Crystal, Symmetry, Case, observed, Functional, Remark, Result
orthorhombic Al2As3In2N, Pmm2, "uniaxially strained by +2% along [001], zero transverse strain", -, GFN1-xTB (tight binding), doubtful: it relaxed to a cell whose proportions differ from the given one's by over 8%, "energy relative to the unstrained cell 1.189 meV/atom; uniaxial stress, positive in tension 0.930 GPa"
tetragonal V5W3, P4/mmm, -, -, RPA@r2SCAN, -, formation energy -0.02 eV per atom
orthorhombic GeTi, Cmmm, with the lattice vectors of TiSi, -, DFT-HSE06, doubtful, mean Fermi velocity 5.549 10⁵ m/s
rhombohedral Br6ScTi, R-3, -, -, r2SCAN+D3(BJ), "doubtful: the run may have ended in a false, metastable or unconverged electronic or spin state", calculated band gap 0.00 eV
orthorhombic GeO8Sn3, Pmmm, +1% biaxial strain parallel to (010), -, DFT (LDA), -, electron effective mass 0.14 electron masses
HfMo2C2, R-3m, -, -, MACE-MPA-0 (machine-learned potential), -, volume 12.4 Å³ per atom
RhSn2, Cmce, +2% biaxial strain in the (010) plane, -, DFT-r2SCAN, -, "density of states within about 0.4 eV of the Fermi level 0.359 states/eV per atom; energy relative to the unstrained cell 9.943 meV/atom; mean in-plane stress, positive in tension 3.733 GPa"
Hf5C4S, R-3m, -, -, DFT-PBEsol, -, formation energy -1.13 eV per atom
trigonal OSeSn, P31, -, -, DFT-r2SCAN, -, volume 25.3 Å³ per atom
trigonal Ga5La3O14Sn, P321, -2% biaxial strain parallel to (0001), unstrained Ga5La3O14Sn (P321): band gap = 4.6 eV (UV-vis absorption edge), DFT-r2SCAN, -, calculated smallest direct gap 4.212 eV
rhombohedral Cd2Hg3S5, R3m, -1.2% strain applied along the [1-100] axis, -, Stillinger-Weber (force field), -, volume 24.9 Å³ per atom
cubic CdHg3S4, P-43m, -, -, TM, -, volume 25.8 Å³ per atom
monoclinic C4H4N8, P21/c, 1 GPa, -, DD-RSH-CAM, -, calculated smallest direct gap 5.019 eV
trigonal Ge2PbS3, P-3m1, -, -, TASK, -, hole mass (harmonic mean over directions) 0.079 m_e
Hf2Mn, C2/m, -, -, DFT-PBEsol, -, bulk modulus 134 GPa
Sc3InN2, P63/mmc, -, -, DFT-r2SCAN, -, lattice constant a 3.244 Å; lattice constant c 20.05 Å; density 5.047 g/cm³; mean distance to the nearest neighbour 2.372 Å
monoclinic S7TeTi3W, Pm, -, -, rev-vdW-DF2, -, density of states within about 0.4 eV of the Fermi level 0.584 states/eV per atom
orthorhombic Br2LiO4Sb3, Amm2, -, -, PBEsol+D3(BJ), doubtful: it includes the strain energy of another functional's geometry, formation energy -1.50 eV per atom
CrFe3PtNi, Pm, -, -, DFT-PBEsol, doubtful, volume 11.7 Å³ per atom
HfFePtSi2, I-4m2, on the lattice of HfFeNiSi2, -, PET-OMat-S (machine-learned potential), -, elastic constant C44 116.1 GPa; Poisson's ratio (Hill average) 0.328; longitudinal speed of sound in a polycrystal 5.952 km/s; transverse speed of sound in a polycrystal 3.013 km/s; elastic Debye temperature 422.4 K
Hf2MnPt9, I4/mmm, -, -, PET-OMat-S (machine-learned potential), not the ground state, bulk modulus 222 GPa
CaC4O4, I41/amd, -1.6% uniaxial strain along [100], -, DFT-HSE06, -, "calculated smallest direct gap 5.542 eV; energy relative to the unstrained cell 1.470 meV/atom; uniaxial stress, positive in tension -1.954 GPa"
cubic GeMg4O8Si, F-43m, -1.5% biaxial strain parallel to (001), -, DFT-PBEsol, -, volume 9.6 Å³ per atom
trigonal BeCd7S6Se2, P3m1, -, -, TPSS, -, electron effective mass 0.15 electron masses
Ba2BiTaO6, R-3, -, -, DFT-PBEsol, -, lattice constant a 6.075 Å; lattice constant c 14.59 Å; density 8.126 g/cm³; mean distance to the nearest neighbour 2.165 Å; shortest distance from Ba to its first shell of neighbours 2.674 Å; longest distance from Ba to its first shell of neighbours 2.674 Å
orthorhombic Al3Co3TaTi, Pmm2, -, -, DFT-r2SCAN, without LO-TO splitting, highest zone-center phonon 403 cm⁻¹
TiSn3S7Se, R3m, +1% uniaxial strain along [0001], -, GW (G0W0 from HSE06), -, calculated band gap 1.55 eV
BiSbSe3, -, sheet, -, DFT-PBEsol, -, electron affinity 5.01 eV
PbSiP2, I-42d, -, -, PET-MAD-S 1.6 (machine-learned potential), doubtful: the cell is unstable against strain in DFT, elastic constant C11 124.6 GPa; elastic constant C12 60.13 GPa; elastic constant C13 39.82 GPa; elastic constant C33 51.82 GPa; elastic constant C44 22.17 GPa
hexagonal Pb3S2Te, P63mc, -, -, MGGAC, -, hole mass (harmonic mean over directions) 0.535 m_e
C18H19I2FeN6O3S2, Cc, -, -, r2SCAN+rVV10, -, volume 11.5 Å³ per atom
Co4NiCu5, P3m1, -, -, MACE-MPA-0 (machine-learned potential), -, formation energy 0.08 eV per atom